Computed values

| Crystal | Symmetry | Case | Theory | Remark | Net moment [μB/atom] | measured |
|---|---|---|---|---|---|---|
| O₆TiY₃ | R3 | - | DFT-PBEsol | - | 0.10 | - |
| As₂BaCr₂ | I4/mmm | (101) facet, 3.8-Å-thick slab | DFT-r2SCAN | not the ground state | 1.60 | - |
| TiO₂ (titanium dioxide) | - | (110) surface slab, approximately 10 Å thick, with Se on the outermost O sites | DFT (LDA) | - | 0.02 | - |
| Fe₂O₃ (ferric oxide) | R3̄c | - | DFT (LDA) | - | 0.40 | saturation moment per atom = 0.002 μB (α (hematite), in a saturating field, along perpendicular to [111], weak ferromagnetic moment of canted antiferromagnet) |
| L10 FeNi | P4/mmm | - | SCAN | - | 1.77 | Fe0.5Ni0.5 (alloy, Fm-3m): saturation moment per atom = 1.69 μB (experimental value quoted from Swartzendruber et al.) |
| O₄TiV | Cmmm | (100) facet, 9.7-Å-thick slab | DFT-r2SCAN | - | 0.17 | - |
| CoCu | C2/m | (100) facet, 12.3-Å-thick slab | DFT-PBE | - | 0.82 | - |
| Br₆CdNi₂ | C2/m | two-dimensional crystal, 1 layer thick | DFT (LDA) | - | 0.44 | - |
| FeNi₃Pt₄ | P4̄m2 | - | DFT (LDA) | - | 0.72 | - |
| full-Heusler CrRu₂Si | - | - | DFT-PBEsol | not the ground state | 0.50 | - |
| FeNiB2 | Amm2 | - | DFT-PBE | - | 0.19 | - |
| CdMnTe₂ | R3m | (112̄0) facet, 9.2-Å-thick slab | vdW-DF2 | not the ground state | 1.25 | - |
| S₄SnV | C2/m | - | PBE+D3(BJ) | - | 0.12 | - |
| Mn₂Ru₃ | Immm | (001) facet, 19.9-Å-thick slab | DFT-PBE | not the ground state | 0.62 | - |
| CoFe₂Ni₂Pt₃ | R3m | - | revPBE | - | 1.20 | - |
| Co₂Fe₃ | - | (0001) surface slab, film thickness ~8 Å, {111}-oriented with respect to the parent cubic axes, Ni in place of the outermost Co | DFT-PBE | - | 2.11 | - |